Calculations on ordered WGe₀.₅Si₀.₅O₄ (space group Pmmm, No. 47) (applied [001]–[100] shear of +2.25%) with DFT (PBE) yield a near-Fermi-level density of states (DOS, window half-width ≈ 0.4 eV) of 0.327 states/eV per atom, a ΔE vs. the undeformed cell of 2.218 meV per atom and a shear stress τ of 3.036 GPa.
With DFT (PBEsol), we obtain for ordered W₀.₃₇₅Mo₀.₆₂₅N (space group P6̄m2, No. 187) (under uniaxial strain of +1.5% in the [0001] direction, other dimensions fixed) a near-Fermi-level density of states (DOS, window half-width ≈ 0.4 eV) of 0.399 states/eV per atom, a ΔE vs. the undeformed cell of 5.379 meV per atom and a uniaxial stress (+ tensile, − compressive) of 11.62 GPa.
With DFT (PBEsol), we obtain for ordered PtMoSe₀.₅Te₃.₅ (space group Pm, No. 6) a near-Fermi-level density of states (DOS, window half-width ≈ 0.4 eV) of 0.451 states/eV per atom.
With DFT (PBEsol), we obtain for Zr3Mn8Si (space group P3m1) (-1.2% uniaxial strain along [0001]) a near-Fermi-level density of states (DOS, window half-width ≈ 0.4 eV) of 1.221 states/eV per atom, a spin polarisation in the vicinity of the Fermi level of 1.43 %, a largest atomic spin magnetic moment of 0.541 μB, a ΔE vs. the undeformed cell of 1.341 meV per atom and a uniaxial stress (+ tensile, − compressive) of -2.482 GPa.
With r2SCAN meta-GGA, we obtain for ordered Cu₂Sb₀.₂₅As₀.₇₅ (space group Amm2, No. 38) (ε_biax = +1% in the (010) plane) a near-Fermi-level density of states (DOS, window half-width ≈ 0.4 eV) of 0.305 states/eV per atom, a ΔE vs. the undeformed cell of 1.500 meV per atom and an average in-plane stress (tensile positive) of 1.678 GPa.
With DFT (PBEsol), we obtain for Ga₄Mn (space group Im3̄m, No. 229) (ε_biax = +2.4% in the (001) plane) a near-Fermi-level density of states (DOS, window half-width ≈ 0.4 eV) of 0.373 states/eV per atom, a largest atomic spin magnetic moment of 1.151 μB and an average in-plane stress (tensile positive) of 4.425 GPa. In the lab, Ga4Mn (Im-3m) shows an ordered moment of 0.8 μB (for Mn, at 1.5 K, by neutron powder diffraction, on a polycrystal).
Calculations on Ni₃Co₂Si₁₀ (space group I4/mmm, No. 139) (ε_biax = -1.5% in the (001) plane) with DFT (PBEsol) yield a near-Fermi-level density of states (DOS, window half-width ≈ 0.4 eV) of 0.203 states/eV per atom, a ΔE vs. the undeformed cell of 4.194 meV per atom and an average in-plane stress (tensile positive) of -3.506 GPa.
Calculations on CdNi₃Ge₄O₈ (space group Pm, No. 6) with PW91 (remark: not the ground state) yield a near-Fermi-level density of states (DOS, window half-width ≈ 0.4 eV) of 0.313 states/eV per atom, a spin polarisation in the vicinity of the Fermi level of -72.19 % and a largest atomic spin magnetic moment of 1.593 μB.
Calculations on Ta₆O₁₃ (space group C2/m, No. 12) (+2.4% (001) biaxial strain, out-of-plane dimension fixed) with DFT (PBE) yield a near-Fermi-level density of states (DOS, window half-width ≈ 0.4 eV) of 0.316 states/eV per atom and an average in-plane stress (tensile positive) of 9.250 GPa.
With PW91, we obtain for Sn₃La₅ (space group P6₃/mcm, No. 193) (ε_biax = +3% in the (101̄0) plane) a near-Fermi-level density of states (DOS, window half-width ≈ 0.4 eV) of 1.070 states/eV per atom.
Calculations on Bi₃Eu (space group P4/mmm, No. 123) (ε_biax = -1.5% in the (001) plane) with DFT (PBEsol) yield a near-Fermi-level density of states (DOS, window half-width ≈ 0.4 eV) of 1.146 states/eV per atom and a largest atomic spin magnetic moment of 6.790 μB.
Calculations on NbZr₂N₃ (space group C2/m, No. 12) with DFT (PBEsol) yield a near-Fermi-level density of states (DOS, window half-width ≈ 0.4 eV) of 0.381 states/eV per atom.
With DFT (PBE), we obtain for SnMn₃P (space group R3̄m, No. 166) a near-Fermi-level density of states (DOS, window half-width ≈ 0.4 eV) of 0.583 states/eV per atom and a largest atomic spin magnetic moment of 2.667 μB.
With r2SCAN meta-GGA, we obtain for In₄AuNi₇ (space group P2/m, No. 10) (applied [100]–[010] shear of +4.5%) a near-Fermi-level density of states (DOS, window half-width ≈ 0.4 eV) of 0.663 states/eV per atom, a ΔE vs. the undeformed cell of 3.318 meV per atom and a shear stress τ of 1.572 GPa.
With MS2, we obtain for Li2Ge5 (space group P4/mbm) (remark: doubtful: the k-mesh, or the interpolation on it, may be too coarse) a near-Fermi-level density of states (DOS, window half-width ≈ 0.4 eV) of 0.281 states/eV per atom.
Calculations on Co₉Mg₅P₇ (space group P6̄, No. 174) (+1% [0001] uniaxial strain) with DFT-LDA yield a near-Fermi-level density of states (DOS, window half-width ≈ 0.4 eV) of 0.635 states/eV per atom.